| Crystal | Symmetry | System | Theory | Remark | Result | experimental value |
|---|---|---|---|---|---|---|
| orthorhombic caesium dicyanamide (CsC2N3) | Ima2, No. 46 | - | DFT (r2SCAN) | - | energy of formation -0.10 eV/atom | - |
| hexagonal Zn2Fe2O5 | P63/mmc, No. 194 | - | r2SCAN+U | - | density 5.19 g/cm³; energy above competing phases 134 meV/atom | - |
| monoclinic Li3GeVO5 | C2/m, No. 12 | double counting: following, kelvin: 600 | PBEsol+DMFT at 600 K, paramagnetic | - | paramagnet's gap by DMFT 0.6 eV; paramagnet's largest lasting local moment along one axis by DMFT 1.9 μB; largest instantaneous local moment along one axis by DMFT 2.13 μB | - |
| rhombohedral Nb2Mo2N3 | R-3m, No. 166 | NSP calculation | DFT (r2SCAN) | - | volume 11.3 Å³/atom | - |
| tetragonal Ca3Fe2O5Br2 | I4mm, No. 107 | - | r2SCAN+rVV10 | - | volume 16.5 Å³/atom | - |
| orthorhombic Tb3TiBi5 | Pbcm, No. 57 | - | r2SCAN+rVV10 | 4f moments left out; the magnetic order is undecided | net moment 0.12 μB/atom | - |
| trigonal RbLu(SeO4)2 | P-3m1, No. 164 | - | DFT (r2SCAN) | - | energy of formation -1.67 eV/atom | - |
| monoclinic lanthanum orthotellurate (La2TeO6) | P21/c, No. 14 | NSP calculation | r2SCAN+rVV10 | - | theoretical band gap 4.23 eV | La2TeO6 (P212121): optical gap 4.3 eV (roughly, at an unstated temperature, from a diffuse-reflectance Tauc plot, on a powder) |
| hexagonal Zr3Ti2CSb3 | P63/mcm, No. 193 | - | DFT (r2SCAN) | - | volume 18.5 Å³/atom | - |
| Li3MnFe4O8 | P1 | - | DFT (r2SCAN) | - | largest atomic moment 3.62 μB; magnetisation 0.26 T; lead of parallel spins over the best other order -288 meV per magnetic atom | - |
| hexagonal KZnBi | P-6m2, No. 187 | - | DFT-LDA | - | volume 31.4 Å³/atom | - |
| CsCdScSe2S | Cmcm | - | r2SCAN+rVV10 | - | volume 27.9 Å³/atom | - |
| rhombohedral LaAu3I6 | R-3, No. 148 | - | r2SCAN+rVV10 | - | net moment 0.00 μB/atom | - |
| monoclinic ordered Ba0.5Ca0.5PSe3 | P21, No. 4 | - | r2SCAN+rVV10 | - | density 4.42 g/cm³; energy above competing phases 10 meV/atom; cohesive energy 3.90 eV/atom | - |
| orthorhombic Ag3VS4 | Pmn21, No. 31 | - | r2SCAN+rVV10 | - | net moment 0.00 μB/atom | - |
| Pd2MnSn | Fm-3m | - | DFT (r2SCAN) | - | largest atomic moment 4.21 μB; magnetisation 0.79 T; size of the spin polarisation at Fermi level 11 %; lead of parallel spins over the best other order 33 meV per magnetic atom | ordered moment 4.2 μB (for Mn), saturation moment per atom 1.06 μB (L21, spontaneous magnetisation at 4.2 or 5 K) |
| orthorhombic LaNiAl2 | Cmcm, No. 63 | - | DFT (r2SCAN) | - | net moment 0.00 μB/atom | - |
| vaterite-type yttrium orthoborate | C2/c, No. 15 | - | hybrid DFT (HSE06) | - | theoretical least direct gap 7.20 eV | - |
| rhombohedral La2CuFeO6 | R-3, No. 148 | - | DFT (r2SCAN) | - | density 6.99 g/cm³; energy above competing phases -24 meV/atom; cohesive energy 5.90 eV/atom | - |
| rhombohedral LaMg3As3 | R3m, No. 160 | - | r2SCAN+rVV10 | - | energy of formation -1.06 eV/atom | - |
| monoclinic CoFe3O6 | Cm, No. 8 | - | r2SCAN+U | - | net moment 0.10 μB/atom | - |
| hexagonal Rb2Pt | P63/mmc, No. 194 | - | r2SCAN+rVV10 | - | density 6.28 g/cm³; cohesive energy 2.56 eV/atom | - |
| rhombohedral Ag2Ba9S8 | R-3m, No. 166 | - | DFT (PBE) | - | density 4.52 g/cm³; energy above competing phases 25 meV/atom; cohesive energy 4.26 eV/atom | - |
| rhombohedral Si3B4O12 | R3, No. 146 | - | hybrid DFT (HSE06) | - | theoretical least direct gap 7.98 eV | - |